Calculated properties

Experiment gives CdTeO3 (Pnma) a volume of 14.95 Å³/atom (293 K, diffraction). At the DFT-r2SCAN level, β-CdTeO3 in Pnma shows a V/N of 15.1 Å³ per atom.